Computed values

- alpha-Zr2N2S, -1% biaxial strain in the (0001) plane: DFT-PBE mean electron effective mass 0.42 electron masses
- B2 MgAu: PET-OMat-S (machine-learned potential) volume 18.0 Å³ per atom [measured: volume = 17.48 Å³/atom (diffraction)]
- rock-salt RbBr (Fm-3m), at 1.5 GPa: HSE06@PBE calculated band gap 5.70 eV [measured: RbBr (rock salt, Fm-3m) at ambient pressure: band gap = 7.2 eV (mostly low-temperature values)]
- gallium antimonide (GaSb): DFT-PBEsol volume 28.6 Å³ per atom
- CdZn2SSe2 (I-4m2): HSE06@PBE calculated smallest direct gap 2.079 eV
- lithium fluoride (LiF): GW (G0W0@LDA) calculated smallest direct gap 13.99 eV [measured: band gap = 13.6 eV (direct, at zone centre)]
- indium phosphide (InP), -0.75% uniaxial strain along [001]: GW (G0W0@PBE) calculated smallest direct gap 1.270 eV [measured: unstrained InP (zinc blende, F-43m): band gap = 1.34 eV (300 K)]
- rocksalt calcium sulfide (Fm-3m), +0.75% biaxial strain in the (001) plane: DFT-PBEsol bulk modulus 59 GPa [measured: unstrained CaS (Fm-3m): bulk modulus = 64 GPa]
- ScAg2Al (Fm-3m), on the lattice of LiAg2Al: DFT (LDA) density of states within about 0.2 eV of the Fermi level 0.351 states/eV per atom, mean Fermi velocity 6.218 10⁵ m/s
- LaPS4 (I-4): PET-OMat-S+D3(BJ) (machine-learned potential) (remark: without LO-TO splitting) highest zone-center phonon frequency 544 cm⁻¹
- Ca3GeN (Pm-3m): PW91 volume 22.4 Å³ per atom [measured: volume = 21.53 Å³/atom (diffraction)]
- AgCu2Al (P-6m2): DFT-PBEsol (remark: without LO-TO splitting) highest zone-center phonon frequency 281 cm⁻¹